DFT results

* CsAgF₃ perovskite (space group I4/mcm): PBE volume per atom 19.0 Å³ per atom [expt.: volume = 17.94 Å³/atom (diffraction)]
* Pd6Si2Ge (space group P-6): SevenNet-0 (machine-learned potential) volume per atom 14.9 Å³ per atom
* CaCuP (space group P63/mmc), +0.75% biaxial strain in the (0001) plane: PBEsol volume per atom 18.1 Å³ per atom
* LaScB₂O₆ (space group R-3), -0.75% uniaxial strain along [11-20]: MACE-MPA-0 (machine-learned potential) volume per atom 12.0 Å³ per atom